First-principles data

Formula  Symmetry  System  experimental value  Functional  Atomic volume [A^3/atom]
A15 AuV₃  Pm-3n  -  AuV3 (Pm-3m): volume 15.57 Å³/atom (diffraction)  r²SCAN+SOC  14
BiCu₃S₄  P-43m  -  -  DFT (LDA)  19
Cu₃AgIr  Cm  -  -  DFT-r2SCAN  13
InAgAu₂  C2/m  -  -  SevenNet-0 (machine-learned potential)  19
ScSb₂S₄Br  C2/m  -  -  BEEF-vdW  26
HgSrSi  P6₃/mmc  -  -  BEEF-vdW  27
TiZrTaS6  P3m1  -  -  r²SCAN+D3(BJ)  20
ordered Si₀.₅Ge₀.₅  P2₁  under uniaxial strain of -2% in the [100] direction  -  GFN1-xTB (tight binding)  21
Sb₂Te₅  C2/m  -  -  vdW-DF3-opt1  35
KTaF₆ (potassium hexafluorotantalate)  R-3m  -  -  DFT-r2SCAN  16
MoN (molybdenum mononitride)  Pnma  -  MoN (P63mc): volume 10.01 Å³/atom (diffraction)  DFT-r2SCAN  10
AlRhIrTa  R3m  -  -  N12  15
NaZnAsO₄ (sodium zinc arsenate)  I-4  -  -  r²SCAN+D4  14
TaLaBa₂O₆  C2/m  -  -  DFT-HSE06  16
RuLaGe₂  R-3m  -  -  DFT-r2SCAN  20
MgRbSbCl₆  P312  -  -  DFT-HSE06  32